Crystal, Space group, System, expt., Functional, Remark, Result
plumbous oxide, -, "nanosheet, in-plane uniaxial ε = +6%, ⊥ shortest lattice translation, other dimensions kept constant", -, LDA, -, calculated minimum vertical band gap 2.291 eV
S2Te2WZr, P3m1, -, -, rVV10, -, formation energy per atom -0.69 eV atom⁻¹
metallic silver, C2/m, biaxially strained by +1.2% in the (001) plane, unstrained Ag (Fm-3m): volume = 16.87 Å³/atom (diffraction), rVV10, -, mean atomic volume 18.2 A^3/atom
CdSn2Te3, P-3m1, cell parameters taken from CdGe2Te3, -, rSCAN, doubtful, DOS within ~0.2 eV of E_F 0.147 states/eV per atom
FeBr2, -, "sheet, +3% biaxial strain in its plane", -, HSE, -, magnetic moment per atom 1.33 μ_B/atom
CN4Ti5, C2/m, -, -, LDA, -, DOS within ~0.2 eV of E_F 0.333 states/eV per atom
C54 titanium disilicide, -, at 16 gigapascals, TiSi2 (Fddd) at ambient pressure: volume = 14.14 Å³/atom (diffraction), SevenNet-l3i5 (machine-learned potential), -, mean atomic volume 12.9 A^3/atom
ordered TiSi0.625Ge0.375, C2/m, "-3% (100) biaxial strain, out-of-plane dimension fixed", -, RPBE, -, calculated energy gap 0.00 eV
tungsten(II) oxide, Pm-3m, -, -, GGA-PBEsol, -, isotropic Poisson ratio (VRH) 0.338; polycrystalline longitudinal elastic wave velocity v_l 5.820 km/s; v_t (polycrystal) 2.878 km/s; Debye temperature derived from elastic moduli 426.3 K
Mg4Zr2SnSiN8, P1, -, -, GGA-PBE, -, mean atomic volume 13.4 A^3/atom
ReO3-type scandium(III) fluoride, -, -, "formation enthalpy = -1629 kJ/mol, or -4.221 eV/atom (298.15 K, fluorine calorimetry)", LDA+SOC, doubtful: it includes the strain energy of another functional's geometry, formation energy per atom -4.16 eV atom⁻¹
AlCu2GaO4, P-3m1, -, -, GGA-PBEsol, without LO-TO splitting, maximum zone-center phonon frequency (no LO-TO splitting) 774 cm^-1